Crystal  Space group  Case  Theory  Remark  Result  measured
NdTaO₄  No. 36  -  r2SCANh  -  static k value 43.4  NdTaO4 (M-type fergusonite, I2/a, C2/c): static permittivity = 18.7 (ceramic, 300 K, infrared reflectivity fit)
Cu6HfTaTe7I  R3m  -  r2SCAN+rVV10  -  theoretical density 7.12 g/cc; energy above the convex hull of competing phases 183 meV per atom; cohesive energy E_c 3.88 eV atom⁻¹  -
HP-Bi₂O₃  -  -  r2SCAN+rVV10  -  heat of formation -1.32 eV atom⁻¹  Bi2O3 (monoclinic, P21/c): formation enthalpy = -574 kJ/mol (298 K)
Zr₂Nb₃Co₄CuSn₅  No. 119  -  DFT (r2SCAN)  -  volume per atom 18.1 Å3/atom  -
Zn₃GaAl₅  No. 156  -  DFT (r2SCAN)  -  theoretical band-gap energy 0.00 eV  -
FeAsO4  I41md  -  r2SCAN+U  -  theoretical density 5.47 g/cc; energy above the convex hull of competing phases 64 meV per atom  FeAsO4 (monoclinic, P21/c): density = 4.32 g/cm³ (single crystal, specific gravity)
InGa5S8  Cc  -  TASK  -  theoretical direct–fundamental bandgap difference (TASK) 0.15 eV  -
AgHgBeInTe₄  No. 82  -  a learned potential, harmonic, on a structure that the potential relaxed and DFT didn't  -  MLIP-predicted lowest ω_opt(Γ) (< 0 if imaginary) 36 1/cm; ω_max(Γ) (MLIP, no LO-TO splitting) 455 1/cm; minimum phonon frequency over cell-doubling q-points with a machine-learned interatomic potential (negative values denote imaginary frequencies) 24 1/cm; MLIP minimum phonon frequency ω_min (negative if imaginary, otherwise 0) 0 1/cm; maximum phonon frequency (machine-learning potential) 461 1/cm; first moment of the normalised phonon DOS from a machine-learned potential 143 1/cm  -
WMoTe₂S₂  No. 31  -  r2SCAN+rVV10  -  heat of formation -0.56 eV atom⁻¹  -
Na₂Zn₁₂Al₅  No. 166  -  DFT (r2SCAN)  -  volume per atom 16.2 Å3/atom  -
CaAl₃  No. 194  spin-orbit: if heavy  linear response in r2SCAN  -  electron-phonon interaction constant λ 0.52  -
Mg₅ZnSb₄  No. 156  temperature: 300, bands: hse06, carriers: electrons, doping: 19  r2SCAN's bands fitted to HSE06's (with spin-orbit coupling)  -  band-gap energy of the bands employed, from HSE06 with spin-orbit coupling (SOC) 0.20 eV  -
WB₂  No. 166  -  optB86b-vdW  -  net magnetic moment μ 0.00 μB per atom  -
FeAlN2  P-4m2  -  Boltzmann equation in r2SCAN  without scattering by spins  κ_L,max/κ_L,min at 300 K (r2SCAN, BTE) 1.23; minimum principal component of κ_ph(300 K) from the BTE at the r²SCAN level 83.67 W m⁻¹ K⁻¹; direction-averaged lattice contribution to the thermal conductivity at 300 K from Boltzmann transport theory at the r2SCAN level 96.43 W m⁻¹ K⁻¹  -
Ni2OsIr2  C2/m  (011) surface, no spin  DFT (r2SCAN)  -  surface formation energy 2.92 J/m^2  -
FeCr₂Te₄  No. 12  -  DFT (r2SCAN)  -  incompressibility 47 GPa  -